Simulation summary

Crystal & Space group & Case & Functional & Computed Eg [eV] & experimental value \\
\hline
cadmium diiodide & R-3m & - & LDA (VWN) & 1.98 & CdI2 (P63mc): band gap = 3.47 eV (an indirect gap, at an unstated temperature, from the absorption edge) \\
FeSi-type ruthenium monosilicide & - & +0.8% uniaxial deformation along [110] & DFT-HSE06 & 0.72 & unstrained RuSi (P213): band gap = 0.26 eV (electrical transport) \\